Crystal & Symmetry & Case & expt. & Method & Remark & Result \\
\hline
Co1 Fe2 & No. 164 & -3% biaxial strain in the (0001) plane & - & r²SCAN & - & density of states within about 0.2 eV of the Fermi energy 0.299 states/eV per atom; spin polarization near the Fermi level -19.50 %; largest local spin magnetic moment μ$_{spin}$ 2.928 μ_B; E(ε) − E(0) 29.67 meV/atom; average of the two in-plane principal stresses (tension taken as positive) -14.81 GPa \\
MgZrTeO6 & P312 & +1% biaxial strain in the (11-20) plane & - & r²SCAN & without LO-TO splitting & ω$_{max}$(Γ) 670 cm-1 \\
Ag1 Cu4 Nb1 & No. 216 & - & - & GGA-PBEsol & - & a 6.796 angstrom; ρ$_{calc}$ 9.628 g/cm3; average nearest-neighbor distance 2.541 angstrom \\
GaAl2N3 & P-3m1 & at 4 GPa & - & r²SCAN & - & a 2.884 angstrom; c-axis length 7.073 angstrom; ρ$_{calc}$ 5.400 g/cm3; average nearest-neighbor distance 2.029 angstrom; minimum first-shell distance around N 2.017 angstrom; longest N–neighbour distance in the first coordination sphere 2.078 angstrom \\
Ba2 Pt1 Zn1 & No. 38 & - & - & r2SCAN+SOC & - & formation energy per atom -0.55 eV per atom \\
NiSi (nickel monosilicide) & No. 59 & +3% shear strain between [010] and [100] & - & PET-MAD-S 1.6 (machine-learned potential) & - & lowest zone-center optical phonon frequency (negative if imaginary) 173.7 cm-1 \\
As1 In1 S1 & No. 11 & - & - & PET-OMAD-S (machine-learned potential) & - & atomic volume 21.4 Å^3/atom \\
Ag3 Ga1 In2 O6 & No. 12 & - & - & RS-DDH & - & calculated bandgap 2.00 eV \\
SnPb4SeTe4 & C2/m & - & - & GGA-PBEsol & doubtful: the gap is so narrow that the bands may be inverted & m$_e$* 0.11 m_e \\
As4 Cd1 Ge2 Mg1 & No. 82 & +1% uniaxial strain along [100] & - & GGA-PBEsol & - & lowest zone-center optical phonon frequency (negative if imaginary) 50.03 cm-1 \\
rock-salt CdS & Fm-3m & -1% biaxial strain in the (001) plane & unstrained CdS (F-43m): volume 24.81 Å³/atom (diffraction) & GGA-PBEsol & - & atomic volume 19.4 Å^3/atom \\
Ba4S3Se & Pm-3m & - & - & GGA-PBEsol & - & hole effective mass (harmonic mean over directions) 0.507 m_e; Hill shear modulus 25.13 GPa; Young's modulus (Voigt–Reuss–Hill average) 63.52 GPa; elastic stiffness coefficient c$_{11}$ 101.3 GPa; elastic stiffness coefficient c$_{12}$ 16.52 GPa \\
ordered BaSe$_{0.8}$Te$_{0.2}$ & No. 71 & - & - & HSE & - & calculated E$_g$^dir 2.668 eV; hole effective mass (harmonic mean over directions) 0.520 m_e; Hill shear modulus 21.37 GPa; Young's modulus (Voigt–Reuss–Hill average) 53.52 GPa; Poisson's ratio (Voigt–Reuss–Hill average) 0.252; v$_L$ (polycrystal) 3.611 km/s \\
Pb5 Sr1 Te6 & No. 12 & +1.5% biaxial strain in the (010) plane & - & r²SCAN & - & mean clamped-ion dielectric constant 16.25; isotropically averaged refractive index n(λ → ∞) 4.031 \\
Ag1 Cl3 Zn1 & No. 162 & - & - & r²SCAN & - & atomic volume 22.5 Å^3/atom \\
alpha-gallium mononitride & - & +2% biaxial strain in the (10-10) plane & unstrained GaN (wurtzite, P63mc): band gap 3.4 eV (optical) & DD-r2SCANH & - & calculated E$_g$^dir 3.134 eV \\